Compound  Space group  Case  Functional  Remark  Volume [Å³/atom]  lab value
Y₅LiIn₄  P4/mmm, tetragonal  +0.8% uniaxial strain along [100]  r²SCAN  -  26.3  -
ScFe₂Ga₄  I4/mmm, tetragonal  at 4 GPa  PBEsol  -  13.7  -
VZrS₂Se₂  P3̄m1, trigonal  -  rev-vdW-DF2  -  21.2  -
ZrNbGa  I4/mmm  +3% uniaxial strain along [110]  PBEsol  -  18.8  -
Sc₂GeTe  I4̄2d, tetragonal  -  PET-OMat-S (machine-learned potential)  -  32.4  -
Na₂InAlTe₄  I4̄, tetragonal  -  WC  -  35.3  -
CaAuBi  P63mc  +3% biaxial strain in the (0001) plane  LAK  -  29.6  unstrained CaAuBi (F-43m): volume 26.80 Å³/atom (diffraction)
graphite (carbon)  P6₃/mmc, hexagonal  -  GFN1-xTB (tight binding)  -  8.5  volume 8.82 Å³/atom (diffraction)
Ca2Pd3AgGa4  P-4m2  -0.5% biaxial strain in the (001) plane  PET-OMAD-S (machine-learned potential)  -  18.7  -
W₂Re₂S₅Te₃  P3m1, trigonal  -  SCAN+rVV10  -  19.9  -
Nb₃TeS₅  P31m, trigonal  -  GFN1-xTB (tight binding)  doubtful: it relaxed to a cell whose proportions differ from the given one's by over 8%  16.6  -
Nb₃HfSi₂Sn₂  P6̄m2, hexagonal  -  r²SCAN  -  19.7  -
In₃AlO₆  Cmc2₁, orthorhombic  -  HSE06  -  11.9  -
PbGeTe6  P4/mmm  +2.4% biaxial strain in the (110) plane  r2SCAN+rVV10  -  31.9  -
Ag₂ZnSiSe₂Te₂  C2, monoclinic  -  r²SCAN  -  26.9  -
Sr₆CSeCl₆  P4/mmm, tetragonal  -  PBEsol  -  28.9  -
Ni2SiO4  Fd-3m  -  r²SCAN  -  9.3  volume 9.30 Å³/atom (296 K, diffraction)
Pb₃Au₂Zn₂P₄  P3̄m1, trigonal  -  TM  -  21.2  -
Y₆As₂P₃Te  C2/m, monoclinic  -  MACE-MPA-0 (machine-learned potential)  -  24.5  -
LaIr₂Ga₂  I4/mmm, tetragonal  -  SOGGA  -  18.1  -
AlGa  Cmcm  -  r²SCAN  -  18.2  -
W3Si2  P4/mbm  +1% biaxial strain in the (001) plane  r2SCAN+SOC  -  14.4  -
C₁₂H₁₀CuN₁₂  P1̄, triclinic  +1.5% biaxial strain in the (001) plane  r2SCAN+D3(BJ)  -  10.6  unstrained C12H10CuN12 (P-1): volume 10.92 Å³/atom (293 K, diffraction)
TiIr2Al5  I4/mmm  -  PBEsol  -  14.8  -
LiHg₂AlSe₄  I4̄2m, tetragonal  -  PET-OMat-S (machine-learned potential)  -  27.1  -
tetraphosphorus nonasulfide  P2₁/c, monoclinic  +1% uniaxial strain along [100]  rVV10  -  24.9  unstrained P4S9 (P21/c): volume 25.03 Å³/atom (diffraction)
copper aluminum ditelluride  R3m, rhombohedral  -  optB88-vdW  -  28.2  -
Ba₃CaTa₄Ir₄  I4mm, tetragonal  +1.6% uniaxial strain along [100]  PBEsol  -  25.6  -
La2C2As4ClF  Pm  -  r²SCAN  -  25.1  -
Al₃BP₄  R3m, rhombohedral  -  HSE06  -  18.3  -
Ti₂ZnRh₅  I4/mmm, tetragonal  -  r²SCAN  -  14.0  -
Ga2Al4P5As  Cm  +2% biaxial strain in the (001) plane  PBEsol  -  21.2  -